Calculated properties

At the r²SCANh level, antiperovskite MgNi$_3$C shows a spin moment of Ni of 0.26 μB.
In the lab, NiPS3 (C2/m) shows an ordered moment of 1.05 μB (monoclinic layered honeycomb, for Ni, quoted from earlier experiment). According to PBE0, NiPS$_3$ in #12 has a spin moment of Ni of 1.56 μB.
Experiment gives NiCO3 (R-3c) an ordered moment of 1.9 μB (for Ni, at 4.5 K, by neutron diffraction, on a powder). According to BLYP, calcite-type NiCO$_3$ has a spin moment of Ni of 1.55 μB.
When Ba2NiWO6 (Fm-3m) is measured, the ordered moment is 2.3 μB (perovskite, for Ni, neutron diffraction). At the PBE0 level, Ba2NiWO6 in Fm-3m shows a spin moment of Ni of 1.75 μB.
When NiS2 (Pa-3) is measured, the ordered moment is 1.205 μB (for Ni, 1.5 K, time-of-flight neutron powder diffraction). At the r²SCAN0 level, vaesite (NiS$_2$) shows a spin moment of Ni of 1.61 μB.
At the r²SCAN+D4 level, LaNi$_{12}$B$_6$ in #36 shows a spin moment of Ni of 0.00 μB.
At the r²SCAN+rVV10 level, Ni$_2$P in #189 shows a spin moment of Ni of 0.00 μB.
According to RPBE, heazlewoodite (Ni$_3$S$_2$) has a spin moment of Ni of 0.00 μB.
At the r²SCAN0 level, L21 Ni$_2$TiIn shows a spin moment of Ni of 0.28 μB and a spin moment of Ti of 0.39 μB.
In experiments on NiF2 (P42/mnm), the ordered moment is 2 μB (tetragonal, for Ni, 23 K). According to BEEF-vdW, rutile NiF$_2$ has a spin moment of Ni of 1.65 μB.
Experiment gives NaNiO2 (C2/m) an ordered moment of 1 μB (monoclinic Jahn-Teller distorted layered structure, powder, for Ni, neutron diffraction). According to PBE0, monoclinic NaNiO$_2$ has a spin moment of Ni of 0.88 μB.
At the vdW-DF-cx level, L21 Ni$_2$HfAl shows a spin moment of Ni of 0.00 μB.